Computed values

With SevenNet-0+D3(BJ) (machine-learned potential), we obtain for rhombohedral Sb (space group R-3m) an atomic volume of 30.1 Å³/atom. Experiment gives it a volume of 30.20 Å³/atom (diffraction).
With PBEsol, we obtain for LiNaMoSe4 (space group I-4) an atomic volume of 31.0 Å³/atom.
Calculations on 3R-MoSe2 (space group R3m) (under biaxial strain of -1.2% in the (0001) plane) with r2SCAN+rVV10 yield an atomic volume of 20.4 Å³/atom.
Calculations on Ge1 Si1 (space group P2_1) with PET-OMat-S (machine-learned potential) yield an atomic volume of 19.8 Å³/atom.